Computed values

compound, symmetry, case, functional, remark, result, experimental value
AlGa3TiO8, "Cm, #8", pressure: 10 GPa, AM05, -, computed minimum direct energy gap 2.742 eV, -
magnesium aluminate spinel, "Fd-3m, #227", -, RS-DDH, -, computed minimum direct energy gap 8.801 eV, -
BaCaHf2O6, Imm2, on the lattice of SrCaHf2O6, HSE06, -, computed minimum direct energy gap 5.759 eV, -
Heusler TiFe2Sn, Fm-3m, +5.4% shear strain between [001] and [110], r²SCAN, -, computed minimum direct energy gap 0.256 eV, -
scheelite hafnium germanate, -, -, HSE06, -, computed minimum direct energy gap 6.361 eV, -
rock-salt magnesium selenide, -, (110)-plane biaxial strain: +4.5%, PBEsol, -, computed minimum direct energy gap 1.749 eV, "unstrained MgSe (zinc blende, F-43m): band gap 4.05 eV (300 K)"
monoclinic BaBiO3, C2/m, "+2% biaxial strain in the (001) plane, other dimensions held", HSE06, -, computed minimum direct energy gap 1.743 eV, -
Li2SrGeS4, I-42m, -, HSE06, -, computed minimum direct energy gap 3.136 eV, band gap 3.75 eV (tetragonal)
germania (GeO2), "Pbca, #61", cell parameters taken from TiO2, HSE06, -, computed minimum direct energy gap 2.832 eV, "unstrained GeO2 (rutile, P42/mnm): band gap 4.68 eV (10 K, optical absorption)"
Sr3Sc2O6, I4/mmm, -, HSE06, -, computed minimum direct energy gap 4.046 eV, -
CsRb3H4Se4, P1, -, DD-RSH-CAM, -, computed minimum direct energy gap 5.211 eV, -
SiO2, Ama2, -, Hartree-Fock, -, computed minimum direct energy gap 15.46 eV, "SiO2 (P42/mnm): optical gap 8.75 eV (single crystal, 290 K, optical absorption threshold)"
Bi2OS2, "Cmc21, #36", -, r²SCAN, -, computed minimum direct energy gap 1.851 eV, "Bi2OS2 (P4/nmm): optical gap 0.99 eV (from a Tauc plot that assumes a direct transition, at an unstated temperature, by diffuse reflectance, on a powder)"
LiNbO2, P63/mmc, -, optPBE-vdW, -, computed minimum direct energy gap 1.634 eV, -
B6P2AsSb3, P3m1, -, HSE06, -, computed minimum direct energy gap 1.178 eV, -
SrGa2Se2Te2, "Cccm, #66", -, HISS, -, computed minimum direct energy gap 2.233 eV; hole conductivity effective mass (directional harmonic mean) 0.579 m₀; G_Hill 16.73 GPa; Young's modulus (Voigt–Reuss–Hill average) 42.21 GPa; Poisson's ratio (Voigt–Reuss–Hill average) 0.262; isotropic aggregate VP 3.223 km s⁻¹, -
Cd3Hg2Se5, "I-4m2, #119", under uniaxial strain of +2% in the [100] direction, r²SCAN, -, computed minimum direct energy gap 0.250 eV, -
SrZn2O3, "Immm, #71", (001)-plane biaxial strain: -4.5%, vdW-DF2, -, computed minimum direct energy gap 1.701 eV, -
GaAlN2, "P-4m2, #115", (001)-plane biaxial strain: +0.8%, GW (G0W0@r2SCAN), doubtful: the differences between the cells may be largely numerical noise or rounding, computed minimum direct energy gap 4.305 eV, -
lithium peroxide (LiO), "P42/mnm, #136", -, rSCAN, -, computed minimum direct energy gap 4.385 eV, "LiO (P63/mmc): optical gap 3.0 eV (powder, 295 K, UV/Vis diffuse reflectance)"
kesterite copper zinc germanium sulfide, -, (100)-plane biaxial strain: +3%, HSE06, -, computed minimum direct energy gap 1.850 eV; E(ε) − E(0) 9.989 meV atom⁻¹; average in-plane stress (σxx + σyy)/2 (tensile > 0) 2.746 GPa, "unstrained Cu2ZnGeS4 (I-4): band gap 2.25 eV (single crystal, spectroscopic ellipsometry at room temperature)"
CdHgS2, "C2, #5", (010)-plane biaxial strain: +2.4%, r²SCAN, -, computed minimum direct energy gap 1.162 eV, -
TaAlSeCl4, C2, on the lattice of TaGaSeCl4, r2SCAN+SOC, -, computed minimum direct energy gap 1.036 eV, -
Ag2SnPbBr6, "Cm, #8", "under biaxial strain of +2% in the (001) plane, other dimensions fixed", B1WC, -, computed minimum direct energy gap 3.753 eV, -